According to DFT-r2SCAN, RbKHf6Ti9C12O6 in P-6c2 has a bulk modulus of 161 GPa.
At the DFT-r2SCAN level, BaCu2O4 in P4/mnc shows a bulk modulus of 63 GPa.
According to DFT-r2SCAN, LaGeTaO6 in #149 has a bulk modulus of 155 GPa.
According to r2SCAN+rVV10, Na6HgTe3 in #139 has a bulk modulus of 23 GPa.
According to DFT-r2SCAN, Hf8Ge3Si5O32 in P-4 has a bulk modulus of 250 GPa.
According to DFT-PBEsol, V3Ni2Si in Fd-3m has a bulk modulus of 207 GPa.
According to DFT-r2SCAN, NaLiLa4Co2O12 in #148 has a bulk modulus of 129 GPa.
According to r2SCAN+D4, ScBr2 in #164 has a bulk modulus of 21 GPa.
At the r2SCAN+U level, TiO2 in C2/m shows a bulk modulus of 172 GPa. When TiO2 (rutile, P42/mnm) is measured, the bulk modulus is 217.1 GPa.
At the r2SCAN+rVV10 level, pure-silica chabazite (SiO2) shows a bulk modulus of 60 GPa. Experiment gives SiO2 (amorphous) a bulk modulus of 36 GPa (adiabatic).
According to DFT-r2SCAN, FeRhSn in #216 has a bulk modulus of 138 GPa.
According to DFT-r2SCAN, Sc3HgC in Pm-3m has a bulk modulus of 107 GPa.
At the DFT-r2SCAN level, Mg3AsN in #194 shows a bulk modulus of 83 GPa.
According to DFT-r2SCAN, RbBaTaO4 in #129 has a bulk modulus of 91 GPa.
At the DFT-r2SCAN level, Ba2Sr3O(O2)4 in #12 shows a bulk modulus of 74 GPa.
At the DFT-r2SCAN level, orthorhombic CuGeO3 shows a bulk modulus of 49 GPa. Measurements on it find a bulk modulus of 40 GPa.
At the r2SCAN+U level, wolframite-type MgWO4 in #13 shows a bulk modulus of 150 GPa. In the lab, it shows a bulk modulus of 160 GPa (wolframite, powder, high-pressure x-ray diffraction).
At the r2SCAN+D4 level, GeSeS in #14 shows a bulk modulus of 16 GPa.
According to DFT-r2SCAN, G-phase Zr6Ni16Si7 has a bulk modulus of 205 GPa.
According to r2SCAN+U+rVV10, Co12[BO(OH)2](OH)23 in #1 has a bulk modulus of 25 GPa.
According to DFT-r2SCAN, Ta2Ir2GaAs in #122 has a bulk modulus of 209 GPa.
At the r2SCAN+rVV10 level, In3SbSe3 in Pm shows a bulk modulus of 27 GPa.
According to DFT-r2SCAN, Rh2In3Sb in Pn-3m has a bulk modulus of 112 GPa.
According to DFT-r2SCAN, Lu2S3 in #206 has a bulk modulus of 73 GPa.
At the r2SCAN+rVV10 level, CsCuZn12Al2 in #189 shows a bulk modulus of 58 GPa.
According to DFT-r2SCAN, KMgAl3TiSi2O12 in C2 has a bulk modulus of 67 GPa.
According to r2SCAN+rVV10, Ba9Bi2Te6 in #14 has a bulk modulus of 28 GPa.
According to DFT-r2SCAN, LuTa5C6 in #12 has a bulk modulus of 305 GPa.
At the r2SCAN+rVV10 level, Sr3AsCl3 in #221 shows a bulk modulus of 37 GPa.
At the DFT-r2SCAN level, Mn7SiSb2 in I4mm shows a bulk modulus of 75 GPa.
According to DFT-r2SCAN, CsZr2As3 in #166 has a bulk modulus of 57 GPa.
According to DFT-r2SCAN, NaZrIr5Si2 in #123 has a bulk modulus of 163 GPa.